| compound | symmetry | case | theory | CBM effective mass [m_e] | experimental value |
|---|---|---|---|---|---|
| Lu2CdSe4 | Fd-3m | - | r2SCAN+rVV10 | 0.21 | - |
| rhombohedral ordered GeTe$_{0.8}$S$_{0.2}$ | R3m | - | r2SCAN+D4 | 0.21 | - |
| AgAlTe2 | I-42d | - | r2SCAN+rVV10 | 0.15 | - |
| tetragonal O$_6$Pb$_2$TiZr | P4mm | - | r²SCAN | 1.15 | - |
| K2NiPt2Te4 | Fmmm | - | r2SCAN+rVV10 | 0.45 | - |
| TeO3 | R-3c | - | r²SCAN | 0.59 | - |
| tetragonal BiMnNa | P4/nmm | - | r2SCAN+rVV10 | 1.09 | - |
| AgZn2GaTe4 | I-42m | carriers: electrons | HSE06 with spin-orbit coupling where it matters | 0.12 | - |
| tetragonal Al$_4$CO$_4$ | I-4 | - | r²SCAN | 0.37 | - |
| cubic Ba$_2$LuO$_6$Sb | Fm-3m | carriers: electrons | HSE06 with spin-orbit coupling where it matters | 0.36 | - |
| NiAs-type BaO | P63/mmc | - | r²SCAN | 0.58 | BaO (phase not stated): electron mass 0.86 m_e (500 to 700 K, polaron, Hall mobility) |
| orthorhombic AuBrTe$_2$ | Cmcm | - | r2SCAN+rVV10 | 0.30 | - |
| KLi6BiO6 | R-3m | - | r²SCAN | 0.57 | - |
| Cr(SH)S | R3m | - | r2SCAN+rVV10 | 1.06 | - |
| rhombohedral CaIn$_2$O$_6$Sn | R3 | - | r²SCAN | 0.27 | - |
| orthorhombic IIn | Cmcm | - | r2SCAN+rVV10 | 0.25 | - |
| tetragonal AsCd$_2$I | I-42d | - | r2SCAN+rVV10 | 0.12 | - |
| Cd3TeO6 | R-3 | - | r2SCAN+rVV10 | 0.25 | - |
| hexagonal GeKP | P6$_3$mc | - | r2SCAN+rVV10 | 0.33 | - |
| tetragonal As$_2$Cd | I4$_1$22 | - | r2SCAN+rVV10 | 0.22 | electron mass 0.2 m_e |
| tetragonal SrTiO3 | I4/mcm | - | r²SCAN | 0.71 | electron mass 1.5 m_e (single crystal, quantum oscillations) |
| tetragonal O$_5$Tl$_4$W | I4 | - | r²SCAN | 0.46 | - |
| orthorhombic ClCuHgSe | Pbam | - | r2SCAN+D4 | 0.36 | - |
| tetragonal double perovskite GaO$_6$SbSr$_2$ | - | - | r²SCAN | 0.30 | - |
| orthorhombic As$_4$Ca$_3$In$_2$ | Pnnm | - | r2SCAN+rVV10 | 0.13 | - |
| rhombohedral BBe$_2$N$_5$W$_2$ | R3m | - | r²SCAN | 1.41 | - |
| rhombohedral Li$_8$O$_6$Pb | R-3 | - | r²SCAN | 0.76 | - |
| rhombohedral ILuS | R-3m | - | r²SCAN | 0.92 | - |
| tetragonal GeO$_4$Zn$_2$ | P4$_1$22 | - | r²SCAN | 0.27 | - |
| Ga4P4Se3S13 | P1 | - | r2SCAN+rVV10 | 1.13 | - |
| tetragonal AlCuS$_4$Zn$_2$ | I-4 | - | r²SCAN | 0.23 | - |
| KNaZnO2 | C2/m | - | r²SCAN | 0.37 | - |